Calculated properties

[DFT (PBEsol)] LiCaP (P-62m) (remark: doubtful): low-frequency dielectric constant = 16.1
[optPBE-vdW] La2In2TeSe3 (Pm) (remark: doubtful: the gap is so narrow that the bands may be crossed or inverted): theoretical electronic band gap = 0.03 eV
[DFT (PBEsol)] Ni2Te (P6_3/mmc): heat of formation = 0.02 eV per atom
[DFT (PBEsol)] BaAgAuF6 (C2), +6.75% shear strain between [001] and [010]: lowest optical-branch frequency at the BZ center (negative for an imaginary mode) = 46.53 cm⁻¹
[HISS+SOC] LiGaS2 (I-42d): mean atomic volume = 19.7 A^3/atom; vs experiment: LiGaS2 (Pna21): volume 19.90 Å³/atom (diffraction)
[r2SCAN+rVV10] MnHg3Se4 (P-42m) (remark: doubtful: it includes the strain energy of another functional's geometry): heat of formation = -0.39 eV per atom
[DFT (LDA)] Sr2Ag8ZnHg (P-6m2): mean atomic volume = 20.2 A^3/atom
[PET-OMat-S (machine-learned potential)] FePt3B2 (Fmm2), on the lattice of FeNi3B2 (remark: without LO-TO splitting): highest phonon wavenumber at q = 0 (without LO–TO splitting) = 729 cm⁻¹
[DFT (PBEsol)] Ti2TaAl3 (P-3m1) (remark: without LO-TO splitting): highest phonon wavenumber at q = 0 (without LO–TO splitting) = 344 cm⁻¹
[DFT (r2SCAN)] Fe5Co3 (R32): total magnetic moment per atom = 2.39 Bohr magnetons per atom
[BLYP] Heusler TiCo2Al (Fm-3m), +2.4% biaxial strain in the (001) plane: theoretical electronic band gap = 0.00 eV
[DFT (LDA)] CuAgHgSnSe2Te2 (C2): electronic DOS in a window of about ±0.2 eV centered on the Fermi energy = 0.112 states/eV per atom
[DFT (PBEsol)] B4CO4 (I-4): hole effective mass (harmonic mean over directions) = 1.736 mₑ, polycrystalline shear modulus in the Voigt-Reuss-Hill approximation = 221.5 GPa, Young's modulus (Voigt–Reuss–Hill average) = 516.6 GPa, single-crystal elastic constant C11 = 491.5 GPa, single-crystal elastic constant C12 = 159.4 GPa
[DFT (r2SCAN)] InSb (Cmcm), +2.4% biaxial strain in the (010) plane (remark: without LO-TO splitting): highest phonon wavenumber at q = 0 (without LO–TO splitting) = 155 cm⁻¹; vs experiment: unstrained InSb (zincblende, F-43m): highest zone-centre phonon 179.6 cm⁻¹ (300 K, polarized micro-Raman)
[DFT (r2SCAN)] CrCu2ScN (P4/mmm) (remark: doubtful): bulk modulus K = 123 GPa
[DFT (r2SCAN)] GeO2 (P1): average high-frequency dielectric constant = 2.272, long-wavelength refractive index n∞ averaged over polarisation directions = 1.507; vs experiment: GeO2 (P42/mnm): electronic permittivity 4.1 (in the basal plane); GeO2 (amorphous): refractive index 1.607 (at 589 nm)